Calculated properties

According to PBEsol, CoNiB (Fmmm) has an atomic volume of 8.4 Å³ per atom.

At the PET-MAD-S 1.6 (machine-learned potential) level, TiNbSi4 (P21/m) shows an atomic volume of 14.4 Å³ per atom.

At the PET-MAD-S 1.6 (machine-learned potential) level, GePd2Si (#4) ([010] axis strained by -3%, remaining dimensions unchanged) shows a strain energy of 10.89 meV atom⁻¹ and a uniaxial stress (tension positive) of -7.926 GPa.

According to r²SCAN, scandium aluminum phosphide (Sc2AlP3) (#187) (under 2.5 GPa pressure) has a volumetric strain of -2.351 %.

According to SevenNet-l3i5 (machine-learned potential), zinc iron silicide (Zn2FeSi) (#225) (remark: not the ground state) has a wavenumber of the lowest-lying optical phonon at the Brillouin zone centre (negative if imaginary) of 116.7 cm-1.

According to PBE, intermetallic TiTaRuCo (#99) (+3% biaxial strain in (110), no Poisson relaxation) has a magnetization M of 0.41 μB/atom.

At the PBE level, beta-GaLiO2 shows an atomic volume of 11.1 Å³ per atom. In the lab, it shows a volume of 10.75 Å³/atom (diffraction).

According to PET-OMat-S (machine-learned potential), CoGePt3Si3 (#6) has a Voigt–Reuss–Hill shear modulus of 67.90 GPa, a Hill-averaged Young's modulus of 179.9 GPa, a ν (Hill average) of 0.325, a polycrystalline longitudinal sound velocity of 4.820 km/s, a transverse sound velocity v_t of the polycrystalline aggregate of 2.454 km/s and a Θ_D (elastic) of 333.9 K.

At the PBE0@PBE level, tungsten molybdenum selenide (WMoSe4) (#187) (-0.75% [0001] uniaxial strain) shows a calculated E_gap of 1.81 eV. Measurements on Mo0.5W0.5Se2 (monolayer, P63/mmc) find an optical gap of 1.57 eV (monolayer, 300 K, photoluminescence).

At the GFN1-xTB (tight binding) level, W3S5Se (Cm) (+2% biaxial strain in the (001) plane) shows an atomic volume of 17.8 Å³ per atom.

According to PBEsol, potassium silver lithium sulfide (KAg3Li4S4) (#215) has a ΔE_f of -0.81 eV per atom.

At the PBE level, SnS2 (Pa-3) shows a density ρ of 4.652 g/cm3, a mean nearest-neighbor separation of 2.615 Å, an a of 6.391 Å and an avg. NN distance at the S site (3 neighbors) of 2.615 Å. As measured, SnS2 (P-3m1) has a density of 4.49 g/cm³.

According to GFN1-xTB (tight binding), MoNbS3Se (#156) (under 1.5 GPa pressure) (remark: doubtful: it relaxed to a cell whose proportions differ from the given one's by over 8%) has an atomic volume of 16.9 Å³ per atom.

According to optB88-vdW, SrAl2SnO6 (P4/mmm) (remark: doubtful: it includes the strain energy of another functional's geometry) has a ΔE_f of -2.62 eV per atom.

At the PET-OMat-S (machine-learned potential) level, ytterbium manganese oxide (YbMnO2) (#166) (remark: not the ground state) shows a Voigt–Reuss–Hill shear modulus of 46.16 GPa, a Hill-averaged Young's modulus of 121.4 GPa, an elastic modulus C11 of 207.2 GPa, an elastic modulus C12 of 101.8 GPa, an elastic modulus C13 of 57.19 GPa and an elastic modulus C33 of 160.7 GPa.

According to SevenNet-l3i5+D3(BJ) (machine-learned potential), ScTaO4 (P-4m2) (remark: without LO-TO splitting) has a top zone-centre optical mode of 687 cm-1.

At the PBEsol level, hafnium zirconium titanium oxide (Hf2ZrTiO8) (#25) shows an a of 3.515 Å, a b-axis length of 7.053 Å, a unit cell dimension c of 5.154 Å, a density ρ of 8.112 g/cm3 and a mean nearest-neighbor separation of 1.994 Å.

According to rigid-ion Morse (force field), O4SiTi (#9) has a bulk modulus of 13 GPa.

At the PBE level, titanium manganese phosphide (TiMn2P) (#141) shows a magnetization M of 0.00 μB/atom.

According to PBE+D3(BJ), BH8LiO7 (#2) has an electron effective mass m* of 2.36 m_e.

At the PET-OMAD-S (machine-learned potential) level, indium gallium aluminum nitride (InGaAl2N4) (#156) (+1% [1-100] uniaxial strain) shows a strain energy of 0.838 meV atom⁻¹ and a uniaxial stress (tension positive) of 2.308 GPa.

According to revPBE+D3(BJ), gallium aluminum nitride (GaAl3N4) (#156) (+3% biaxial strain in (0001), no Poisson relaxation) has a directionally averaged hole effective mass (harmonic mean) of 0.662 m_e.

At the PBE level, Ge2MoSi2W (#38) shows an a of 4.641 Å, a b-axis length of 4.648 Å, a unit cell dimension c of 8.075 Å, a density ρ of 9.175 g/cm3 and a mean nearest-neighbor separation of 2.647 Å.

According to MACE-MPA-0 (machine-learned potential), S5Se3Sn4 (#160) (biaxial ε_∥ = -1.6%, (0001) plane) has an atomic volume of 24.8 Å³ per atom.